At the GLLB-SC level, cubic CaTiO3 in Pm-3m (at 1.5 GPa) shows an effective mass of electrons of 0.71 m₀.
According to r²SCAN, Sc4AlInN6 in C2 has an effective mass of electrons of 0.43 m₀.
At the BLYP level, K2PtCl6-type rubidium hexachlorotitanate shows a bulk modulus B of 12 GPa.
At the PBEsol level, Ba₂SrIrO₆ in No. 225 (-3% uniaxial strain parallel to [001]) (remark: not the ground state) shows a volume per atom of 15.2 Å³/atom. Experiment gives unstrained Ba2SrIrO6 (R-3m) a volume of 15.63 Å³/atom (298 K, diffraction).